Calculated properties

rock-salt ScAs [Fm-3m] was studied in r2SCAN, where its volume equals 20.5 Å³/atom. In experiments on it, the volume is 20.39 Å³/atom (diffraction).

Within WC, TaHfC2 [P4/mmm] is found to have a volume of 11.6 Å³/atom.

rhombohedral Al4C3 was studied in PBEsol, where its volume equals 11.5 Å³/atom. Experiment gives it a volume of 11.42 Å³/atom (diffraction).

Within LDA, antifluorite K2Te (P = 3 GPa) is found to have a volume of 36.3 Å³/atom. Experiment gives K2Te (Fm-3m) at ambient pressure a volume of 45.15 Å³/atom (diffraction).

Within LAK, A15 Nb3Ga [Pm-3n] is found to have a volume of 18.2 Å³/atom. Experimentally, it has a volume of 17.21 Å³/atom (diffraction).

Within r2SCAN, vacancy-ordered double perovskite Cs2TiCl6 (biaxial ε∥ = +1.6%, (001) plane) is found to have a volume of 31.0 Å³/atom. In experiments on unstrained Cs2TiCl6 (Fm-3m), the volume is 29.64 Å³/atom (diffraction).

Within r2SCAN+SOC, WMoGeSi [Pmm2] is found to have a volume of 15.3 Å³/atom.

Within optB88-vdW, rock-salt LaS [Fm-3m] is found to have a volume of 25.6 Å³/atom. When it is measured, the volume is 24.24 Å³/atom (diffraction).

PtS [P4_2/mmc] was studied in revTPSS, where its volume equals 18.6 Å³/atom. Experimentally, it has a volume of 18.36 Å³/atom (diffraction).

LaRh2B2C [I4/mmm] was studied in PBEsol, where its volume equals 12.7 Å³/atom.

Within PET-OMAD-S (machine-learned potential), ordered Zr0.25Hf0.75N [Pm-3m] is found to have a volume of 11.5 Å³/atom.

Within r2SCAN+rVV10, Ge2SiC [P-4m2] is found to have a volume of 16.4 Å³/atom.

Within r2SCAN, ordered Sn0.25Si0.75 [P-4m2] (biaxial ε∥ = +1.5%, (001) plane) is found to have a volume of 23.8 Å³/atom.

Within PBEsol, Tl2NaRhF6 [Fm-3m] is found to have a volume of 15.2 Å³/atom. Experiment gives Tl2NaRhF6 (Fm-3m) a volume of 15.49 Å³/atom (diffraction).

Hf2Al [I4/mcm] was studied in PBEsol, where its volume equals 19.8 Å³/atom.

ordered In0.5Ga0.5N [R-3m] (biaxial ε∥ = -3%, (0001) plane) was studied in GFN1-xTB (tight binding), where its volume equals 12.2 Å³/atom.